First-principles data

1. CaMnAsH (P4/nmm), under 10 GPa pressure: DFT (LDA) total magnetic moment per atom 0.37 μ_B/atom
2. In5GaAlSb7 (R3m): vdW-DF-cx (remark: doubtful: it includes the strain energy of another functional's geometry) heat of formation 0.00 eV atom⁻¹
3. Fe2Pt2PdMn2Ni (C2/m): r2SCAN+rVV10 atomic volume 13.8 Å^3/atom
4. La2CuAu3Sn4 (P-4m2): DFT-r2SCAN atomic volume 23.9 Å^3/atom
5. Al6P4SbAs (C222): DFT-r2SCAN harmonic mean of the directional hole effective masses 0.319 m_0, arithmetic mean of the Voigt and Reuss shear moduli 46.30 GPa, Young's modulus (Voigt–Reuss–Hill average) 116.6 GPa, Poisson's ratio from the Hill-averaged bulk and shear moduli 0.259, calculated Vickers hardness (empirical relation) 6.991 GPa
6. MgHgZnTe3 (Imm2), shear strain of +1.8% between the [010] and [001] directions: DFT-r2SCAN harmonic mean of the directional hole effective masses 0.246 m_0, strain energy 0.708 meV/atom, tangential stress 0.392 GPa
7. RbCrTeO6 (P312), at 15 GPa: DFT-PBEsol atomic volume 12.4 Å^3/atom
8. Nb3Pd4Si4 (Immm): DFT-HSE06 atomic volume 15.1 Å^3/atom
9. Y2SnTe4 (P1), ordered Cm structure: PBE0 computed E_gap 1.74 eV
10. Hf4Se2TeS5 (Cm): r2SCAN+rVV10 heat of formation -1.67 eV atom⁻¹
11. SrCaFeSnO6 (F-43m): DFT-r2SCAN density of states within about 0.2 eV of the Fermi energy 0.133 states/eV per atom, spin polarization P close to the Fermi level 100 %, largest on-site spin moment 3.469 Bohr magnetons
12. MnGe7SeTe7 (Cm): PBEsol0 total magnetic moment per atom 0.31 μ_B/atom
13. ordered Sn0.5Ge0.25Si0.25 (R-3m), under biaxial strain of +1.2% in the (11-20) plane: DFT-r2SCAN (remark: doubtful) strain energy 2.423 meV/atom
14. SrTa2O6 (P4/mmm), +2% biaxial strain in the (001) plane: TPSS atomic volume 14.4 Å^3/atom; vs experiment: unstrained SrTa2O6 (Pnma): volume 13.12 Å³/atom (diffraction)
15. CaHfN2 (I41/amd): DFT-r2SCAN me* 0.18 m_0
16. RuS4 (C2/c): PBEsol+DMFT largest paramagnetic-state d-shell local moment at long times 0.106 Bohr magnetons, largest equal-time local magnetic moment of any d shell 1.529 Bohr magnetons, mass enhancement factor 1.063